| Compound | Space group | Case | Theory | Remark | Result | observed |
|---|---|---|---|---|---|---|
| Pu | P2_1/m | - | DFT-PBEsol | doubtful | average volume per atom 16.9 A^3/atom | Pu (Fm-3m): volume 24.89 Å³/atom (diffraction) |
| Nb4VRh5 | P4/mmm | +1.5% biaxial strain in the (001) plane | PET-OMat-S (machine-learned potential) | - | energy relative to the unstrained structure 5.298 meV/atom; avg. in-plane stress (+ = tension) 3.651 GPa | - |
| triclinic CuWO4 | - | +1% strain applied along the [001] axis | SOGGA | - | average volume per atom 11.0 A^3/atom | unstrained CuWO4 (P-1): volume 11.02 Å³/atom (diffraction) |
| HfTi2C2 | P3m1 | under 2.5 GPa | DFT-HSE06 | - | density of electronic states g(E) within roughly 0.2 eV on either side of the Fermi level 0.221 states/eV per atom | - |
| Co4Ni5Pt | Amm2 | - | SOGGA11 | - | calculated bandgap energy 0.00 eV | - |
| Mg2Zn2STe3 | R3m | - | DFT-HSE06 | - | elastic stiffness coefficient c33 87.27 GPa; elastic stiffness coefficient c44 15.56 GPa; Voigt-Reuss-Hill Poisson ratio ν_VRH 0.328; polycrystalline longitudinal elastic wave velocity vl 3.964 km/s; isotropic aggregate VS 2.006 km/s; elastic Debye temperature θD 218.5 K | - |
| VFeCu4 | Cmmm | - | DFT-PBEsol | doubtful | density of electronic states g(E) within roughly 0.4 eV on either side of the Fermi level 0.666 states/eV per atom; Voigt–Reuss–Hill shear modulus 72.89 GPa; E_Hill 190.9 GPa; maximum zone-centre vibrational frequency of the computational cell 286.5 1/cm; max. atomic spin moment ms 1.357 μ_B; Voigt-Reuss-Hill Poisson ratio ν_VRH 0.310 | - |
| Ag5Cu3 | Amm2 | +1.6% strain applied along the [010] axis | EAM (force field) | - | energy relative to the unstrained structure 0.557 meV/atom; uniaxial stress σ (positive in tension) 0.674 GPa | - |